Calculated properties

ZrSnTe4 (Cmc21) was studied in PET-OMat-S+D3(BJ) (machine-learned potential), where its atomic volume equals 30.2 Å^3/atom. Br$_{3}$F (Cmc2$_{1}$, No. 36) was studied in HSE06+BSE, where its lowest direct exciton binding energy equals 1.761 eV and its spectral position of the lowest-energy bright exciton equals 1.866 eV. Zr2Ta2C3 (C2/m) (at 4.5 GPa) was studied in SevenNet-0 (machine-learned potential), where its atomic volume equals 13.4 Å^3/atom. NaLi$_{2}$Rh$_{3}$S$_{6}$ (R$\bar{3}$, No. 148) (+0.8% uniaxial strain parallel to [0001]) was studied in HSE06 hybrid DFT, where its electron band mass equals 0.56 mₑ. TaNbAsP (Cm, No. 8) was studied in SevenNet-0 (machine-learned potential) (remark: without LO-TO splitting), where its highest-frequency Γ mode without LO–TO splitting equals 328 1/cm. Ta$_{5}$W$_{3}$ (Im$\bar{3}$m, No. 229) was studied in PET-OMat-S (machine-learned potential) (remark: without LO-TO splitting), where its highest-frequency Γ mode without LO–TO splitting equals 188 1/cm. Al$_{2}$Ir (I4$_{1}$/amd, No. 141) was studied in SG4, where its atomic volume equals 15.4 Å^3/atom. Within r2SCAN meta-GGA, CoNi$_{4}$Si$_{10}$ (C2/m, No. 12) (-3% uniaxial strain parallel to [001]) is found to have a calculated E$_{g}$ of 0.00 eV. Within DFT-LDA, Ru$_{2}$NiAl (Fm$\bar{3}$m, No. 225) (biaxial ε$_{∥}$ = -0.5%, (001) plane) is found to have a DOS within ~0.2 eV of E$_{F}$ of 1.140 states/eV per atom and an average band velocity magnitude at E$_{F}$ of 2.756 10⁵ m/s. Within rev-vdW-DF2, TiMo2TaSe8 (P-6m2) is found to have a heat of formation of -0.79 eV/atom. Within GFN1-xTB (tight binding), SiGe$_{4}$ (R$\bar{3}$m, No. 166) (pressurized to 1.5 GPa) is found to have an atomic volume of 23.3 Å^3/atom. Measurements on Ca2Sb2O7 (Imma) find a band gap of 3.6 eV (powder). Within r2SCAN+D3(BJ)-ATM, Ca2Sb2O7 (P21) is found to have a calculated E$_{g}$ of 1.22 eV. Within MACE-MPA-0 (machine-learned potential), BaHg$_{4}$Sb$_{2}$ (C2/m, No. 12) is found to have a G$_{VRH}$ of 6.65 GPa, an aggregate Young's modulus Y (VRH) of 18.29 GPa, a Poisson's ratio (Hill) of 0.376, a v$_{L}$ (polycrystal) of 1.919 km/s, a polycrystalline transverse sound velocity of 0.856 km/s and a Debye temperature from elastic constants of 91.58 K. Within DFT (PBEsol), davemaoite (calcium metasilicate) (Pm$\bar{3}$m, No. 221) (pressurized to 6 GPa) is found to have a hole effective mass m$_{h}$* harmonically averaged over directions of 0.847 mₑ. U2Ni2In (P4/mbm) (+2.4% biaxial strain in the (001) plane) was studied in r2SCAN+SOC, where its DOS within ~0.2 eV of E$_{F}$ equals 1.415 states/eV per atom, its maximum atom-resolved spin moment equals 1.855 Bohr magnetons and its maximum on-site orbital magnetic moment (absolute value) equals 1.194 Bohr magnetons. FeCuBi$_{2}$O$_{6}$ (R3, No. 146) was studied in r2SCAN meta-GGA (remark: not the ground state; doubtful), where its reflectance R at λ = 589 nm equals 27.38 %, its n(589 nm) equals 2.378, its k at 589 nm equals 1.300, its n(193 nm) equals 2.276 and its k at 193 nm equals 1.693. 1T''-vanadium ditelluride (C2/m, No. 12) was studied in r2SCAN+D3(BJ), where its atomic volume equals 24.3 Å^3/atom. Within r2SCAN meta-GGA, PrAgAl$_{3}$ (I4mm, No. 107) (biaxial ε$_{∥}$ = -0.75%, (100) plane) is found to have a total magnetic moment per atom of 0.48 μ_B/atom. Within PET-OMat-S (machine-learned potential), Pt$_{3}$AgCu$_{4}$ (P2/m, No. 10) is found to have an atomic volume of 14.1 Å^3/atom. Within HSE06 hybrid DFT, Sc$_{2}$SnTe (I$\bar{4}$2d, No. 122) is found to have a calculated direct gap E$_{g}$,dir of 0.864 eV and a hole effective mass m$_{h}$* harmonically averaged over directions of 0.819 mₑ. SrFeAlSe4 (P4/nbm) (at 2 GPa) was studied in PBEsol+SOC, where its total magnetic moment per atom equals 0.66 μ_B/atom. Within HSE06 hybrid DFT, PbHg$_{3}$STe$_{3}$ (Pmm2, No. 25) (remark: doubtful: it includes the strain energy of another functional's geometry) is found to have a heat of formation of -0.25 eV/atom. In the lab, unstrained Si3N4 (beta, P63/m) shows a highest zone-centre phonon of 1045 cm⁻¹ (ceramic, 300 K, micro-Raman). Within DFT (PBEsol), willemite-II silicon nitride (+1.5% biaxial strain parallel to (001), zero out-of-plane strain) (remark: without LO-TO splitting) is found to have a highest-frequency Γ mode without LO–TO splitting of 887 1/cm. Within DFT-LDA, PdAg3Au3In5 (P3m1) is found to have a heat of formation of -0.08 eV/atom.